Computed values

Measurements on CuAlSe2 (I-42d) find a band gap of 2.65 eV (chalcopyrite, 110 K). With mTASK, we obtain for chalcopyrite CuAlSe2 in I-42d (on the r2SCAN structure) a calculated minimum direct band gap of 2.54 eV.

With r2SCANh, we obtain for delafossite copper indium oxide in No. 166 a calculated minimum direct band gap of 2.24 eV.

As measured, NaCl (Fm-3m) has a band gap of 9.0 eV (approximate value). Calculations on rock-salt NaCl in Fm-3m with r2SCAN0 yield a calculated minimum direct band gap of 7.76 eV.

Experimentally, InSe (R3m) has a smallest direct gap of 1.35 eV (rhombohedral). Calculations on γ-InSe in R3m with PBE0 yield a calculated minimum direct band gap of 2.15 eV.

Calculations on orthorhombic aluminum tungstate with LAK yield a calculated minimum direct band gap of 5.23 eV.

When Mo3Fe2O8 (P63mc) is measured, the band gap is 1.0 eV (polar hexagonal A2Mo3O8 (kamiokite type), single crystal, optical transmittance). With HSE06, we obtain for kamiokite (Mo₃Fe₂O₈) a calculated minimum direct band gap of 2.08 eV.

Measurements on CrOCl (Pmmn) find a band gap of 2.8 eV (bulk). With r2SCAN0, we obtain for CrOCl in Pmmn a calculated minimum direct band gap of 5.06 eV.

In experiments on Pb2RbCl5 (P21/c), the band gap is 4.83 eV (monoclinic). Calculations on Pb₂RbCl₅ in No. 14 with rev-vdW-DF2 yield a calculated minimum direct band gap of 3.69 eV.

Experimentally, In0.5Al0.5P (zincblende random alloy, F-43m) has a smallest direct gap of 2.6 eV (film, low-temperature optical absorption). With HISS, we obtain for ordered In₀.₅Al₀.₅P in No. 122 (single point on the r2SCAN geometry) a calculated minimum direct band gap of 2.63 eV.

Experimentally, Ga4Pb4GeS12 (P-421c) has a band gap of 2.35 eV (tetragonal, approximate). Calculations on Ga₄Pb₄GeS₁₂ in No. 114 (single point on the r2SCAN geometry) with DD-r2SCANH with spin-orbit coupling yield a calculated minimum direct band gap of 3.24 eV.

Experimentally, Mo3Zn2O8 (P63mc) has a smallest direct gap of 1.9 eV (single crystal, photoelectrochemical photocurrent spectrum). Calculations on Mo₃Zn₂O₈ in No. 186 (cell and ions relaxed in r2SCAN+U) with DD-r2SCANH with spin-orbit coupling yield a calculated minimum direct band gap of 3.15 eV.

Calculations on Sn₂BaS₅ in No. 56 with r2SCAN yield a calculated minimum direct band gap of 2.05 eV.

With RPBE, we obtain for chromium(II) fluoride in No. 14 a calculated minimum direct band gap of 1.88 eV.

Calculations on calcium iodide in No. 164 with r2SCAN0 yield a calculated minimum direct band gap of 6.33 eV.

With r2SCANh, we obtain for VNa₃B₆O₁₃ in No. 19 (single point on the r2SCAN geometry) a calculated minimum direct band gap of 4.78 eV.

In experiments on AgInS2 (I-42d), the band gap is 1.9 eV (chalcopyrite, 298 K, low-temperature form). With PBE0, we obtain for chalcopyrite AgInS2 in I-42d (on the r2SCAN structure) a calculated minimum direct band gap of 2.11 eV.

Experimentally, SrAl2O4 (P21) has an optical gap of 6.5 eV (onset of fundamental absorption in VUV spectra). With PBE0, we obtain for monoclinic strontium aluminate (single point on the r2SCAN geometry) a calculated minimum direct band gap of 6.78 eV.

Calculations on cyanospinel potassium tetracyanozincate with MS2 yield a calculated minimum direct band gap of 6.68 eV.

With QSGW, we obtain for double perovskite Ba2MgWO6 in Fm-3m (on the r2SCAN structure) a calculated minimum direct band gap of 5.92 eV.

Measurements on PbCl2 (Pnma) find a band gap of 4.86 eV (probably a direct gap, at an unstated temperature, from optical spectra, on microcrystals embedded in NaCl). Calculations on orthorhombic lead chloride (based on the r²SCAN-rVV10 crystal structure) with G₀W₀@r2SCAN, plus r2SCAN's shift by spin-orbit coupling yield a calculated minimum direct band gap of 5.16 eV.

Calculations on garnet-type Al₂Co₃Si₃O₁₂ with PBE0 yield a calculated minimum direct band gap of 5.84 eV.

Experimentally, Cs3Sb2Br9 (P-3m1) has an optical gap of 2.3 eV (trigonal). Calculations on cesium antimony bromide in No. 164 (based on the r²SCAN-rVV10 crystal structure) with G₀W₀@r2SCAN, plus r2SCAN's shift by spin-orbit coupling yield a calculated minimum direct band gap of 3.08 eV.

Calculations on CdNa₂Ge₂Se₆ in No. 9 (based on the r²SCAN-rVV10 crystal structure) with LC-ωPBE yield a calculated minimum direct band gap of 7.11 eV.

Experimentally, GeS (Pnma) has a smallest direct gap of 1.59 eV (single crystal, 295 K, photoreflectance). Calculations on α-germanium monosulfide with HSE06+D3 (remark: D3 may have made this false) yield a calculated minimum direct band gap of 1.77 eV.